According to optB88-vdW, a nanosheet of antimonselite (Sb2Se3) (2 layers) has an electron affinity (EA) of 4.5 eV. As measured, Sb2Se3 (Pnma) has an electron affinity of 4.15 eV.
According to PET-MAD-S 1.6 (machine-learned potential), TiMoSi2 (Pmn21, No. 31) (remark: doubtful: it relaxed to a cell whose proportions differ from the given one's by over 8%) has a volume per atom of 14 Å³ per atom.
According to DFT (LDA), Ge(As) (next to 6 Hf and 3 Ru) in ordered HfRuAs0.5P0.5 (P-6, No. 174) (1 in 6) has a substitution energy E_sub of 0.2 eV.
At the DFT (PBE) level, neutral B(i) in rhombohedral Sb (32-atom cell) shows a maximum host-atom displacement of 0.711 Å.
According to DFT (PBEsol), a sheet of Mo3WTe8 has a mean NN distance of 2.729 Å, a thickness between the outermost atoms of 4.163 Å, an a-axis lattice constant of 6.842 Å, a b lattice parameter of 12.54 Å, an average distance from Mo to its 8 nearest neighbors of 2.773 Å and an average distance from W to its 8 nearest neighbors of 2.774 Å.
According to DFT (LDA), the (110) surface of In (Im-3m) (15.7 Å film) (remark: doubtful) has an electronic DOS in a window of about ±0.2 eV centered on the Fermi energy of 0.557 states/eV per atom.
At the DFT (LDA) level, β-RuP4 (P-1) shows an a-axis lattice constant of 4.674 Å, a b lattice parameter of 7.093 Å, a c lattice constant of 7.470 Å, a crystal density of 4.951 g/cm^3, a mean NN distance of 2.200 Å and a min. internuclear distance of 2.152 Å. In the lab, it shows a = 4.713 Å (diffraction, on the paper's own axes) and a density of 4.84 g/cm³ (h (triclinic), 298 K, X-ray density).
At the SevenNet-0 (machine-learned potential) level, a (11-20)-oriented surface of NiCu (P-6m2, No. 187) (4.9 Å film) shows a specific surface energy of 1.7 J m-2.